Computed values

[r²SCAN] ordered Zr0.75Ti0.25S2, nanosheet: electron affinity (EA) = 5.60 eV
[GGA-PBEsol] TiSe2 (titanium diselenide) in P42/nmc, #137: ρ = 5.537 g/cm³, mean distance to the closest neighbouring atom = 2.546 Å, lattice constant a = 4.403 Å, c = 6.368 Å, average distance from the Ti site to its 8 nearest neighbors = 2.729 Å; vs experiment: TiSe2 (hexagonal, P-3m1): density = 5.26 g/cm³
[GGA-PBEsol] SnSe2 (tin diselenide), nanosheet, biaxially strained in plane by +1.5%: calculated band gap = 0.81 eV
[rSCAN] ordered CuIn0.5Al0.5O2 in P-3m1, #164 (remark: doubtful): mh* (harmonic average over directions) = 3.452 mₑ
[GGA-PBE] Fe (iron) in I4/mmm, #139, +6.75% shear, axes [100] and [001]: near-Fermi-level density of states (DOS, window half-width ≈ 0.4 eV) = 1.300 states/eV per atom, largest local spin magnetic moment μ_spin = 1.587 μB, strain energy per atom = 24.87 meV/atom, shear stress = 11.07 GPa; vs experiment: unstrained Fe (γ (fcc), Fm-3m): ordered moment = 0.7 μB (for Fe, approximate, metastable γ-Fe at low temperature)
[GGA-PBEsol] TaTi2VSi4 in Pmm2: ρ = 6.420 g/cm³, mean distance to the closest neighbouring atom = 2.551 Å, lattice constant a = 3.474 Å, length of lattice vector b = 7.522 Å, c = 4.355 Å, average distance from the Ta site to its 12 nearest neighbors = 2.742 Å
[GGA-PBEsol] BiScO3 (bismuth scandate) in P3m1, #156: formation energy = -2.29 eV per atom
[PET-OMat-S (machine-learned potential)] Co2PtPd in Cmmm, #65, -1% uniaxial strain parallel to [001]: axial stress under uniaxial loading (tensile positive) = -2.844 GPa
[BLYP] V2SiO2, sheet (remark: doubtful): work function φ = 4.89 eV
[PBE+D3(BJ)] CuInBr4 in C2/m, #12: shortest In nearest-neighbour distance = 2.645 Å, maximum first-shell In–neighbour separation r_max = 2.756 Å
[PET-OMat-S+D3(BJ) (machine-learned potential)] ordered Sn0.5Ge0.5S2 in P2/m, #10, +4.5% shear, axes [010] and [001]: strain energy per atom = 6.316 meV/atom, shear stress = 2.119 GPa
[DFT-LDA] HgZnS2 in R3m (remark: without LO-TO splitting): maximum zone-center phonon frequency (no LO-TO splitting) = 336 1/cm
[r²SCAN] Ti8N5 in P-4m2, #115, (100) biaxial strain, ε = +0.75%: volume per atom = 11.7 Å3/atom
[GGA-PBEsol] Sr2ZrSnO6 in Amm2, #38, P = 2 GPa: lattice constant a = 8.122 Å, length of lattice vector b = 5.790 Å, c = 5.791 Å, ρ = 5.868 g/cm³, mean distance to the closest neighbouring atom = 2.191 Å, average distance from the Sn site to its 4 nearest neighbors = 2.027 Å
[r²SCAN] cubic ZrO2 in Fm-3m: calculated direct gap Eg,dir = 4.325 eV; vs experiment: ZrO2 (monoclinic, P21/c): smallest direct gap = 5.3 eV (electron energy loss spectroscopy)
[WC] ZnPtF6 in R-3, #148, +0.5% uniaxial strain parallel to [11-20]: calculated band gap = 2.08 eV